First-principles data

TaMo2WAs6 (Cm, monoclinic) | PET-MAD-S 1.6 (machine-learned potential) | atomic volume: 18.1 Å³ per atom
HfTiSiGe (Pm) | GGA-PBE | atomic volume: 16.7 Å³ per atom
InGaAl4N6 (P3m1, trigonal), +0.8% (11-20) biaxial strain | MACE-MPA-0+D3(BJ) (machine-learned potential) | atomic volume: 11.5 Å³ per atom
Co (I-43m, cubic) | GGA-PBE | atomic volume: 11.1 Å³ per atom [lab value: Co (Fm-3m): volume 11.17 Å³/atom (diffraction)]
ordered Mg0.6Zn0.4O (R-3m, rhombohedral), under uniaxial strain of -1.5% in the [0001] direction | rigid-ion Morse (force field) | atomic volume: 9.3 Å³ per atom
ordered Cd0.5Hg0.5Se (P-4m2, tetragonal), -1% (001) biaxial strain | Stillinger-Weber (force field) | atomic volume: 27.6 Å³ per atom
Ba2ZnAsBi (Ima2), +1.6% uniaxial strain along [100] | GGA-PBE | atomic volume: 35.2 Å³ per atom
ordered Mg0.25Zn0.75O (Pm, monoclinic), +1.5% (010) biaxial strain | PET-OMAD-S (machine-learned potential) | atomic volume: 12.0 Å³ per atom
K2Ti7V2O19 (C2/m, monoclinic) | PBE+U | atomic volume: 12.3 Å³ per atom
BAl2N3 (P3m1, trigonal) | LDA | atomic volume: 8.7 Å³ per atom
Zn2SSe (P-4m2), +2% biaxial strain in the (001) plane | GGA-PBE | atomic volume: 22.2 Å³ per atom
CaAl2Si2 (P-3m1, trigonal), +3% (0001) biaxial strain | SevenNet-0 (machine-learned potential) | atomic volume: 21.8 Å³ per atom [lab value: unstrained CaAl2Si2 (P-3m1): volume 21.11 Å³/atom (diffraction)]
W2TiRuO8 (P2/m, monoclinic) | GGA-PBE | atomic volume: 11.1 Å³ per atom
HfV4Si3 (I4/mcm, tetragonal) | rev-vdW-DF2 | atomic volume: 14.0 Å³ per atom
YAlO3 (Imma), -1% biaxial strain in the (001) plane | GGA-PBEsol | atomic volume: 10.0 Å³ per atom [lab value: unstrained YAlO3 (P63/mmc): volume 12.34 Å³/atom (diffraction)]
CaAgCoAs2 (I-4m2) | SevenNet-l3i5 (machine-learned potential) | atomic volume: 19.1 Å³ per atom